DFT results

- L12 PdCu3 (Pm-3m): r2SCAN0 formation energy from the elements -0.16 eV/atom
- barium nickel tantalate (Ba₃NiTa₂O₉) (P3̄m1): LDA formation energy from the elements -3.06 eV/atom
- MoB-type tungsten monoboride: PBE+D3 formation energy from the elements -0.43 eV/atom; vs experiment: formation enthalpy -63 kJ/mol (α, tetragonal Bg α-MoB-type, 298 K)
- MnP-type platinum silicide: optB86b-vdW formation energy from the elements -0.65 eV/atom; vs experiment: formation enthalpy -120 kJ/mol, or -0.62 eV/atom (298.15 K)
- Tl₂Cu₂SnS₄ (thallium copper tin sulfide) (Ibam): r2SCAN, corrected for spin-orbit coupling formation energy from the elements -0.38 eV/atom
- Cs₄Ge(P₂Se₆)₂ (Pca2₁): PBE (remark: it relaxed far from the starting structure) formation energy from the elements -0.58 eV/atom
- Mg₁₀Si₃O₁₄(OH)₄ (Pnn2): vdW-DF-cx formation energy from the elements -2.59 eV/atom; vs experiment: Mg10Si3O14(OH)4 (superhydrous B, Pnnm): formation enthalpy -9328 kJ/mol (298 K, drop-solution calorimetry)
- lutetium(III) oxide (Lu₂O₃) (Ia3̄): r2SCANh formation energy from the elements -3.88 eV/atom; vs experiment: formation enthalpy -1878 kJ/mol (powder, 298 K, combustion calorimetry)
- K2Au2SnS4 (P-1): LDA formation energy from the elements -0.67 eV/atom
- tetragonal cesium superoxide (I4/mmm): HSE06+D3 formation energy from the elements -0.94 eV/atom; vs experiment: formation enthalpy -286.2 kJ/mol (single crystal, 298 K)
- δ-vanadium mononitride: OFR2 formation energy from the elements -1.18 eV/atom; vs experiment: formation enthalpy -1.14 eV/atom
- potassium metasilicate (K₂SiO₃) (P2₁/c): r2SCAN+rVV10 formation energy from the elements -2.57 eV/atom; vs experiment: K2SiO3 (phase not stated): formation enthalpy -357.1 kcal/mol (single crystal, 298 K)
- Ruddlesden–Popper Sr₃Ti₂O₇: r2SCAN+D3 formation energy from the elements -3.45 eV/atom
- AlB2-type yttrium diboride (P6/mmm): LDA formation energy from the elements -0.64 eV/atom
- C15 LuRh₂ (Fd3̄m): MS2 formation energy from the elements -0.70 eV/atom
- thallous oxide (Tl₂O) (R3̄m), geometry from r2SCAN plus rVV10 nonlocal correlation: RPA formation energy from the elements -0.66 eV/atom; vs experiment: formation enthalpy -178.7 kJ/mol (298 K)
- M'-type yttrium tantalate: HSE06+D3 formation energy from the elements -3.44 eV/atom; vs experiment: formation enthalpy -2067 kJ/mol (M' monoclinic, powder, 298 K, oxide melt solution calorimetry with literature oxide enthalpies)
- thallous sulfide (Tl₂S) (R3): MS2 formation energy from the elements -0.30 eV/atom; vs experiment: Tl2S (R-3): formation enthalpy -97.1 kJ/mol (298 K)
- layered LiVO2 (R-3m): LAK formation energy from the elements -2.58 eV/atom
- cesium silver bismuth chloride double perovskite (Fm3̄m): r2SCAN formation energy from the elements -1.58 eV/atom
- cubic Laves phase LuAl₂ (Fd3̄m): HSE06+D3 formation energy from the elements -0.56 eV/atom
- sulvanite copper niobium selenide: rVV10 formation energy from the elements -0.45 eV/atom
- Zr-Au compound ZrAu₂ (I4/mmm), r2SCAN-optimized structure: RPA (remark: from hcp Zr) formation energy from the elements -0.59 eV/atom
- Na₃VB₆O₁₃ (P2₁2₁2₁): SCAN formation energy from the elements -2.58 eV/atom